CaAg2Si2 (I4/mmm), +2.4% biaxial strain in the (100) plane, other dimensions held by HSE06 hybrid DFT => theoretical band gap 0.00 eV
ordered Nb<sub>3</sub>In<sub>0.5</sub>Ga<sub>0.5</sub> (Pm-3), +1.2% axial strain in the [111] direction by HSE06 hybrid DFT (remark: doubtful: the cells may differ in a second way, such as a distortion that only some of them made, so their differences needn't come from the stated change) => density of states within about 0.2 eV of the Fermi energy 0.855 states/eV per atom
Sc<sub>5</sub>Ge<sub>3</sub> (P6<sub>3</sub>/mcm), +1.5% equibiaxial strain in (0001) by MS0 (remark: doubtful: the average over energy may be far from the value at the Fermi level itself, and can even change the other way) => density of states within about 0.4 eV of the Fermi energy 0.586 states/eV per atom
Ca2HfTiO6 (P4/mbm) by AK13 => relative permittivity ε<sub>r</sub> (electronic contribution, averaged over directions) 4.712, static refractive index n(0) averaged over directions 2.171, n<sub>e</sub> − n<sub>o</sub> 0.018
Y<sub>2</sub>Co<sub>5</sub>Sb<sub>2</sub> (P4/mmm) by DFT (PBEsol) => lowest zone-center optical phonon frequency (negative if imaginary) 29.26 1/cm
Fe<sub>8</sub>Rh<sub>3</sub>Pt<sub>2</sub>Ni<sub>3</sub> (Amm2) by SevenNet-0 (machine-learned potential) (remark: doubtful: it relaxed to a cell whose proportions differ from the given one's by over 8%; without LO-TO splitting) => highest phonon wavenumber at q = 0 (without LO–TO splitting) 304 1/cm
Ta<sub>3</sub>MnFe<sub>2</sub> (P4/mmm) by DFT (PBEsol) (remark: doubtful) => density of states within about 0.2 eV of the Fermi energy 0.637 states/eV per atom, maximum atom-resolved spin moment 1.060 Bohr magnetons
ordered NaTa<sub>0.5</sub>Nb<sub>0.5</sub>O<sub>3</sub> (Imm2) by HSE06 hybrid DFT => theoretical minimum direct band gap 3.607 eV
Cs<sub>2</sub>InBiBr<sub>6</sub> (Fm-3m), +2% equibiaxial strain in (001) by DFT (PBEsol) => V/N 41.0 Å³ per atom
AgCu<sub>5</sub>P (P4/mmm), +2.4% biaxial strain parallel to (100), zero out-of-plane strain by r2SCAN meta-GGA => mean distance to the closest neighbouring atom 2.449 angstrom, minimum first-shell distance around Ag 2.690 angstrom, maximum first-shell bond length around silver 2.763 angstrom
Co<sub>2</sub>Ga<sub>2</sub>Se<sub>5</sub> (P-3m1), lattice parameters set to Mn<sub>2</sub>Ga<sub>2</sub>Se<sub>5</sub> values by BEEF-vdW => net magnetization 0.22 μB/atom
Ti<sub>3</sub>Nb<sub>3</sub>Ge<sub>2</sub>Si (P-62m) by DFT (PBEsol) => density of states within about 0.2 eV of the Fermi energy 0.801 states/eV per atom
LaMnTiSi2 (I-4m2), on the lattice of LaMnTiGe2 by DFT (PBEsol) => mean distance to the closest neighbouring atom 2.663 angstrom, mean Si-site bond distance (CN = 5) 2.556 angstrom
Ti<sub>2</sub>Pt<sub>3</sub>S<sub>4</sub>Se<sub>6</sub> (P3m1), external pressure of 8 GPa by vdW-DF-cx => density of states within about 0.4 eV of the Fermi energy 0.378 states/eV per atom
BaZnO<sub>2</sub> (P3<sub>1</sub>21), -1.6% equibiaxial strain in (10-10) by r2SCAN meta-GGA => average electron effective mass 0.39 mₑ
Sr3PbO4 (Pm-3m), on the lattice of Sr3CaO4 by PBEsol+U => theoretical minimum direct band gap 1.374 eV
Mn<sub>6</sub>Te<sub>5</sub>S (R32) by HSE06 hybrid DFT (remark: not the ground state; doubtful: it relaxed to a cell whose proportions differ from the given one's by over 8%) => E<sub>f</sub> -0.70 eV per atom
Kr (P63/mmc) by LDA (VWN) => average electron effective mass 0.52 mₑ; vs expt.: Kr (solid, Fm-3m): electron mass 0.5 m_e (from Wannier series of methyl iodide impurity, impurity absorption spectra)
Sc<sub>5</sub>IrIn<sub>4</sub> (P4/mmm), +0.5% equibiaxial strain in (001) by r2SCAN meta-GGA => reflectance at 589 nm 51.34 %, refractive index at 589 nm 3.226, extinction coefficient κ (λ = 589 nm) 2.943, refractive index at 193 nm 0.831, extinction coefficient κ (λ = 193 nm) 2.387
C<sub>8</sub>H<sub>7</sub>BrO<sub>2</sub> (P-1), external pressure of 6 GPa by PET-OMat-S+D3(BJ) (machine-learned potential) => V/N 8.2 Å³ per atom; vs expt.: C8H7BrO2 (P-1) at ambient pressure: volume 10.70 Å³/atom (173 K, diffraction)
YCrCo<sub>6</sub> (P4/mmm) by r2SCAN meta-GGA (remark: doubtful) => E<sub>f</sub> 0.21 eV per atom
Cd<sub>2</sub>Pd<sub>6</sub>B (Fm-3m) by rVV10 => density of states within about 0.2 eV of the Fermi energy 0.316 states/eV per atom
W<sub>3</sub>ZrS<sub>6</sub>Te<sub>2</sub> (Imm2) by r2SCAN meta-GGA (remark: doubtful: it includes the strain energy of another functional's geometry) => E<sub>f</sub> -0.82 eV per atom
AgSe (I4/m), -2.4% axial strain in the [001] direction by r2SCAN meta-GGA => ⟨ε<sub>⊥</sub>⟩ 0.935 %